DFT results

At the an optimally tuned hybrid (PBE-based, with a spin-orbit correction) level, the bismuth tantalum oxide Bi7Ta3O18 (P1) shows a calculated lowest direct band gap minus fundamental band gap from the optimally tuned hybrid of 0.16 eV.

According to r2SCAN+rVV10, double perovskite Sr2InTaO6 has a mean atomic volume of 13.3 Å^3/atom. When it is measured, the volume is 13.35 Å³/atom (diffraction).

According to r²SCAN, MnGa2Al6 intermetallic (P-62m) has a volumetric mass density of 4.21 g cm⁻³, a formation energy with respect to competing phases of 88 meV/atom, a cohesive energy per atom of 3.40 eV per atom and a D(EF) of 0.31 per eV per atom.

At the r²SCAN level, PbPr2Si2S8 (Cc) (remark: 4f moments left out) shows a net spin moment of 0.00 Bohr magnetons per atom.

According to r2SCAN+U, the lithium molybdenum oxide Li4Mo3O8 (C2) has a shear modulus G of 29 GPa and an E of 78 GPa.

According to G0W0 with the Bethe-Salpeter equation (from r2SCAN), C16H10N2 (P21/c) (remark: estimated for the indirect exciton, with the direct one at 1.97 eV) has a calculated optical bandgap at the G0W0/BSE level of 1.85 eV.

At the r²SCAN level, Sr3In(BO3)3 (R-3) shows a formation energy from the elements of -2.86 eV per atom.

At the HSE level, HfVO4 (P2/c) shows a mean atomic volume of 10.2 Å^3/atom.

At the DD-RSH-CAM with spin-orbit coupling level, ordered InAs0.25P0.75 (Amm2) shows a calculated DD-RSH-CAM direct–fundamental gap difference Eg,dir − Eg of 0.00 eV.

At the r2SCAN, harmonic level, the tantalum gallium nitride Ta3GaN (Cmcm) shows a frequency of the lowest-lying optic mode at the Brillouin-zone centre (r²SCAN, imaginary taken as negative) of 86 cm^-1, a max. phonon frequency at q = 0 (r2SCAN, without NAC) of 611 cm^-1, a r2SCAN minimum phonon frequency ω_min over cell-doubling modes (< 0 if imaginary) of 52 cm^-1, a r²SCAN minimum phonon frequency (negative if imaginary, otherwise set to 0) of 0 cm^-1, a highest phonon frequency calculated with r2SCAN of 630 cm^-1 and a mean phonon wavenumber at the r²SCAN level of 231 cm^-1.

At the r2SCAN+rVV10 level, HoS (Fm-3m) shows a volumetric mass density of 8.05 g cm⁻³ and a D(EF) of 0.413 per eV per atom.

According to LAK, Rb2SiP2 (Ibam) has a formation energy from the elements of -0.61 eV per atom.

At the HSE level, BaCaGe (Pnma) shows a calculated minimum direct energy gap of 0.66 eV and a calculated electronic band gap Eg with SOC included of 0.66 eV.

According to HSE, kesterite-type Cu2ZnSiTe4 has a calculated minimum direct energy gap of 1.45 eV and a calculated electronic band gap Eg with SOC included of 1.04 eV. As measured, Cu2ZnSiTe4 (stannite, I-42m) has a band gap of 1.47 eV (300 K, direct).

At the r2SCAN+rVV10 level, Sb(SH)S (Pnma) shows a bulk modulus B0 of 23 GPa.

At the r²SCAN level, the (0 0 1) surface of Fe7Co4Ga intermetallic (P-1) shows a γ_surf of 2.29 J/m².

According to r²SCAN, MoFe2B4 (Immm) has a bulk modulus B0 of 261 GPa.

At the r²SCAN level, Ba2MgTe3 (Pnma) shows a mean atomic volume of 38.0 Å^3/atom.

According to r²SCAN, the (1 3 0) surface of Sc6Ni2Pd intermetallic (Immm) (no spin) has a workfunction of 3.40 eV.

According to r²SCAN, CrB-type VB (Cmcm) has a formation energy from the elements of -0.92 eV per atom. Experiment gives it a formation enthalpy of -0.71768 eV/atom (298 K).

At the diffusion Monte Carlo on cohesion (with LDA's fixed nodes, against r2SCAN+rVV10) level, barite-type BaBeF4 shows a cohesive energy correction ΔE_coh from diffusion quantum Monte Carlo of -0.25 eV per atom.

According to r²SCAN, a (1 0 0)-oriented calcium ferrite-type SrIn2O4 surface has a γ_surf of 1.19 J/m².

At the r2SCAN+U level, Ruddlesden-Popper Sr4Fe3O10 shows a volumetric mass density of 5.45 g cm⁻³, a formation energy with respect to competing phases of -2 meV/atom and a D(EF) of 0.10 per eV per atom.

At the r2SCAN+rVV10 level, the barium tin nitride Ba3SnN (P63/mmc) shows a highest magnetic moment on any atom of 0.38 μ_B, a magnetization of 0.06 T, an absolute DOS spin polarization at EF of 48 % and a FM stabilisation energy against the most favourable competing order of 8 meV per magnetic atom.